At the BLYP level, cubic perovskite NaNbO3 shows a volume of 12.9 Å³/atom. In experiments on it, the volume is 12.24 Å³/atom (diffraction).
At the PET-OMAD-S (machine-learned potential) level, quartz (SiO2) (space group P3221) shows a volume of 12.9 Å³/atom. As measured, it has a volume of 12.55 Å³/atom (diffraction).
According to GGA-PBEsol, ZrTi7N4 (space group Cm) (-2% (001) biaxial strain) has a volume of 12.3 Å³/atom.
According to RPBE, cassiterite (SnO2) (+1.5% (001) biaxial strain) has a volume of 13.1 Å³/atom. When unstrained SnO2 (P42/mnm) is measured, the volume is 11.92 Å³/atom (diffraction).
According to MACE-MPA-0 (machine-learned potential), Mg2TiGeO6 (space group R3) (+1.6% uniaxial strain along [0001]) has a volume of 10.5 Å³/atom.
At the MACE-MPA-0 (machine-learned potential) level, CoPt2Si6 (space group Immm) shows a volume of 15.2 Å³/atom.
At the GGA-PBE level, Sn2CGe (space group Cm) shows a volume of 22.5 Å³/atom.
At the rigid-ion Morse (force field) level, BaSrTi2O6 (space group Pm) (remark: doubtful) shows a volume of 12.4 Å³/atom.
According to r2SCAN+rVV10, Li2PBiO6 (space group R3) has a volume of 10.0 Å³/atom.
According to MACE-MPA-0 (machine-learned potential), WVC2 (space group Pmm2) (+2% (001) biaxial strain) has a volume of 10.1 Å³/atom.
According to GGA-PBEsol, Li2FeSiO4 (space group Amm2) has a volume of 10.2 Å³/atom. As measured, Li2FeSiO4 (Pmn21) has a volume of 10.44 Å³/atom (diffraction).
At the GGA-PBE level, ErS (space group Fm-3m) (remark: not the ground state) shows a volume of 21.6 Å³/atom. When ErS (Fm-3m) is measured, the volume is 20.15 Å³/atom (diffraction).
According to GGA-PBE, Ta3VC4 (space group C2/m) has a volume of 10.8 Å³/atom.
At the PBE+D3 level, BiSbTe3 (space group P2/m) shows a volume of 34.4 Å³/atom.
At the SevenNet-l3i5 (machine-learned potential) level, Ruddlesden–Popper Sr4V3O10 (+0.5% (001) biaxial strain) shows a volume of 12.9 Å³/atom.
At the PBE+U level, La2YCr3O9 (space group P63cm) shows a volume of 13.9 Å³/atom.
At the PET-OMAD-S (machine-learned potential) level, cubic perovskite SrTiO3 (-2% (001) biaxial strain) shows a volume of 11.4 Å³/atom. As measured, unstrained SrTiO3 (Pm-3m) has a volume of 11.91 Å³/atom (diffraction).
According to AM05, L12 Fe3Pd (under 3 GPa) has a volume of 12.1 Å³/atom. When Fe3Pd (Pm-3m) at ambient pressure is measured, the volume is 13.91 Å³/atom (diffraction).
According to GGA-PBE, In2GaAs3 (space group C2221) has a volume of 27.6 Å³/atom.
According to GGA-PBE, Bi2RuFeO6 (space group R3) has a volume of 12.8 Å³/atom.
At the GGA-PBE level, FeCoNi2 (space group F-43m) shows a volume of 11.2 Å³/atom.
According to DFT-LDA, cubic perovskite YAlO3 (space group Pm-3m) has a volume of 9.7 Å³/atom. Experimentally, YAlO3 (P63/mmc) has a volume of 12.34 Å³/atom (diffraction).
At the PET-OMAD-S (machine-learned potential) level, Nb2V2CN3 (space group Cm) (-2% uniaxial deformation along [001]) shows a volume of 9.6 Å³/atom.
At the GGA-PBE level, TiNbCo4 (space group F-43m) shows a volume of 12.4 Å³/atom.